Computed values

TaNb2C3 (010) (Immm), film 8.9 angstroms in thickness by DFT-PBEsol → mean NN distance 2.125 Å, film thickness measured between the outermost atomic centers 6.742 Å, minimum distance between any two atoms 2.037 Å
zincblende gallium mononitride by DFT-r2SCAN → heat of formation -0.65 eV per atom; vs observed: GaN (P63mc): formation enthalpy = -130 kJ/mol (a quantity whose measured values have been debated)
Zn3SSe2 (100) (Cmc2_1), film 11.7 angstroms in thickness by DFT (LDA) → ionisation energy 6.08 eV
Al2PAs (R3m), substitutional S on the P site, 1 in every 7 substituted by SevenNet-l3i5 (machine-learned potential) → substitutional energy -0.27 eV
Au4PbSiP4 (Amm2) by DFT-PBE → electronic density of states near the Fermi level (within about 0.4 eV) 0.321 states/eV per atom
WSeS (P-3m1), neutral S vacancy (site 1 of 2), 36-atom cell, from the pure elements by rev-vdW-DF2 (remark: doubtful: it includes the strain energy of another functional's geometry) → energy of formation 3.64 eV
Sc2SiGeO7 (Cm) by rigid-ion Morse (force field) → average volume per atom 12.1 Å^3/atom
fcc metallic silver (001), film 6.1 angstroms in thickness by DFT-PBEsol → γ_surf 1.11 J/m2; vs observed: Ag (Fm-3m): mean surface energy = 1.14 J/m² (crystal-vapour)